Calculated properties

revPBE predicts that tetragonal Ga4As3Bi in P-4m2, No. 115 (remark: doubtful: it includes the strain energy of another functional's geometry) has a heat of formation of -0.24 eV atom⁻¹. PBE+U predicts that monoclinic Na2Fe2O3F2 in C2/m, No. 12 has a lattice constant a of 11.92 angstrom, a b of 8.278 angstrom, a unit-cell parameter c of 5.691 angstrom and a lattice parameter β (conventional cell) of 91.50 deg. EAM (force field) gives cubic TaCo2 in Fd-3m, No. 227 (+1% biaxial (111) strain at constant perpendicular cell length) an energy relative to the unstrained structure of 3.471 meV/atom and a mean in-plane stress σ_∥ (positive = tensile) of 4.171 GPa. r2SCAN predicts that cubic TiO2 in Fm-3m, No. 225 has a calculated smallest direct gap of 2.228 eV. Measurements on TiO2 (anatase, I41/amd) find a smallest direct gap of 3.98 eV (experiment quoted from earlier work).